Simulation summary

Q: What does r2SCAN give for Ge3 Rh1 Ru2 (P2_12_12_1)?
A: The bulk modulus B is 163 GPa.

Q: What does HSE06 give for CsGe4BSe10 (I-4)?
A: The computed minimum direct band gap is 2.94 eV and the computed electronic band gap E_g with SOC included is 2.71 eV.

Task: estimate the r2SCAN result for Ba1 Nb1 O6 Sr1 Zr1 (F-43m).
Answer: bulk modulus B 175 GPa

Task: estimate the r2SCAN result for Ga1 In15 O24 (R-3).
Answer: ΔE_f -1.9 eV per atom

Task: estimate the r2SCAN result for Mn5Fe2Co12 (R3).
Answer: average volume per atom 12 Å^3/atom

Q: What does r2SCAN give for Li6Pt2Cu (R-3m)?
A: The shear modulus is 27 GPa and the Young's modulus E is 70 GPa.

Task: estimate the r2SCAN result for Hf11Al3B16 (P-3m1).
Answer: computed E_g 0.0 eV

Q: What does HSE06+D3 give for ilmenite-type TiSnO3 (R-3)?
A: The computed minimum direct band gap is 2.21 eV, the computed electronic band gap E_g with SOC included is 1.71 eV, the volumetric mass density is 4.88 g/cm3 and the formation energy with respect to competing phases is 44 meV/atom.
Experimentally, TiSnO3 (R-3) has a band gap of 1.82 eV (powder, diffuse reflectance).

Task: estimate the r2SCAN+rVV10 result for the (10-10) surface of Al4 As1 P3 (P6_3mc).
Answer: IP 5.8 eV

Task: estimate the r2SCAN result for Ti3O (P6322).
Answer: Wulff-shape surface energy Σγ_hkl A_hkl/ΣA_hkl 2.12 J m-2, flatness of the Wulff construction 1, elongation of the equilibrium morphology 1.11, sphericity of the equilibrium crystal shape 0.95 and formation energy of a 5 nm nanoparticle -1.288 eV per atom

Q: What does r2SCANh give for Au1 Ge8 Sc15 Se32 (C2/m)?
A: The average volume per atom is 26 Å^3/atom.

Q: What does DD-r2SCANH with spin-orbit coupling give for F8 Ga3 (Immm)?
A: The computed E_g is 9.0 eV.

Task: estimate the r2SCAN result for a native O interstitial in Ba10 K2 O19 Si4 (P4/m).
Answer: partial atomic volume of a single added O atom -3.6 Å3 and ΔM_tot of the cell on adding one O atom 2 μ_B

Q: What does GW (G0W0 from r2SCAN) give for Ga4 Sb3 Se4 (P312) (start: r²SCAN)?
A: The computed E_g is 1.3 eV.

Q: What does r2SCAN give for Al1 As1 Ge15 Hf7 O48 (P1)?
A: The average volume per atom is 14 Å^3/atom.

Q: What does r2SCAN give for Ag1 As2 Au1 Cu1 K1 Na2 (P-1)?
A: The ΔE_f is -0.5 eV per atom.